Calculated properties

formula; symmetry; case; experimental value; functional; result
manganese(III) oxyhydroxide; Cm, #8; -; MnO(OH) (Pnma): volume 8.72 Å³/atom (diffraction); r2SCAN; atomic volume 9.2 Å³ per atom
ScBiN2; R-3m, #166; -; -; r2SCAN+rVV10; ΔE_f -0.63 eV/atom
Zr3Cs2O7; P-421m, #113; gap: G0W0; -; the Bethe-Salpeter equation (on r2SCAN's bands); "lowest singlet exciton binding energy from the Bethe–Salpeter equation 0.882 eV; splitting between the lowest singlet and the lowest bright exciton 0.000 meV; energy of the first non-dark singlet exciton relative to the lowest singlet 0.000 meV; total oscillator strength f_tot of the first bright exciton 0.61 per nm³; oscillator strength of the first bright exciton along its strongest polarization direction 0.9 per nm³"
magnesium phosphide; P-3m1, #164; -; -; r2SCAN; r2SCAN high-frequency relative permittivity 7.85